We ran DFT-PBEsol on Mg3ZnO4 (magnesium zinc oxide) (space group Pm-3m) (ε_biax = -2% in the (001) plane) and found that its computed band gap is 2.24 eV.
When AlN (P63mc) is measured, the band gap is 6.19 eV (7 K). We ran HSE06@PBE on AlN (aluminum nitride) and found that its computed band gap is 5.53 eV.
When GaAs (zincblende, F-43m) at ambient pressure is measured, the band gap is 1.42 eV (297 K, earlier measurement quoted from literature). When GaAs (gallium arsenide) (under 3 GPa) is calculated with DFT (LDA), the computed band gap is 0.43 eV.
When CdZnS2 (cadmium zinc sulfide) (space group P-4m2) is calculated with RPBE, the computed band gap is 1.43 eV.
When unstrained AlP (F-43m) is measured, the band gap is 2.45 eV (300 K, indirect). When cubic AlP (ε_biax = +1% in the (001) plane, all other strains zero) is calculated with DFT-PBEsol, the computed band gap is 1.43 eV.
Measurements on ZnSe (F-43m) find a band gap of 2.8 eV (0 K). We ran GW (G0W0 from PBEsol) on ZnSe (zinc selenide) and found that its computed band gap is 2.23 eV.
When dolomite-type MgCdC2O6 (space group R-3) is calculated with HSE06@PBE, the computed band gap is 5.67 eV.
Experimentally, Si0.5Ge0.5 (alloy, amorphous) has an optical gap of 1.43 eV (film, hydrogenated a-Si,Ge:H, about 50 at.% Ge, magnetron sputtered, Tauc plot). We ran HSE06@PBE on SiGe (space group P-6m2) and found that its computed band gap is 0.89 eV.
Measurements on Ir (fcc, Fm-3m) at ambient pressure find a band gap of 0 eV (a metal, no gap). When Ir (under 4 GPa) is calculated with WC, the computed band gap is 0.00 eV.
As measured, unstrained BAs (zincblende, F-43m) has a band gap of 1.82 eV. When cubic BAs (space group F-43m) (+2.4% biaxial strain in the (110) plane, other dimensions held) is calculated with PBE0@PBE, the computed band gap is 2.31 eV.
Measurements on ScAgO2 (R-3m) find an optical gap of 3.8 eV (powder, diffuse reflectance). When ScAgO2 (scandium silver oxide) (space group P6_3/mmc) is calculated with DFT-PBEsol, the computed band gap is 2.24 eV.
Measurements on MgO (Fm-3m) find a band gap of 7.8 eV (direct). We ran DFT-r2SCAN on MgO (magnesium oxide) and found that its computed band gap is 5.69 eV.
When unstrained BN (cubic, F-43m) is measured, the band gap is 6.1 eV (single crystal, indirect, absorption onset, reflectance and transmittance). We ran HSE06@PBE on BN (space group F-43m) (+3% uniaxial strain along [110], other dimensions held) and found that its computed band gap is 5.53 eV.
In the lab, unstrained SrTe (Fm-3m) shows a smallest direct gap of 3.6 eV (optical spectroscopy). When rock-salt SrTe (space group Fm-3m) (ε_biax = +2.4% in the (110) plane) is calculated with WC, the computed band gap is 1.54 eV.
We ran DFT-PBEsol on VNi2 (space group Immm) (on the lattice of VPt2) and found that its computed band gap is 0.00 eV.
In the lab, BeTe (F-43m) shows a band gap of 2.7 eV (zincblende). When BeTe (beryllium telluride) (space group F-43m) is calculated with mBJ, the computed band gap is 2.63 eV.
When MgZnSe2 (space group P3m1) (+1% biaxial strain in the (0001) plane) is calculated with HSE06@PBE, the computed band gap is 2.57 eV.
When ZnS (F-43m) is measured, the band gap is 3.54 eV (β, 300 K). When zinc-blende ZnS is calculated with LAK, the computed band gap is 2.99 eV.
When half-Heusler SnNiTi (space group F-43m) (under 5 GPa) is calculated with DFT-PBE, the computed band gap is 0.47 eV.
When antifluorite Li2S (under 1.5 GPa) is calculated with GW (G0W0 from PBE), the computed band gap is 4.97 eV.
When GePdSi (space group P4/nmm) is calculated with DFT-r2SCAN, the computed band gap is 0.00 eV.
When InTi2N (P63/mmc) is measured, the band gap is 0 eV (Cr2AlC type, a metal, no gap). When InTi2N MAX phase is calculated with PW91, the computed band gap is 0.00 eV.
In experiments on CdSe (P63mc), the band gap is 1.74 eV (hexagonal). We ran WC on hexagonal CdSe and found that its computed band gap is 0.50 eV.
When GaAlN2 (gallium aluminum nitride) (space group R-3m) is calculated with DFT (LDA), the computed band gap is 2.35 eV.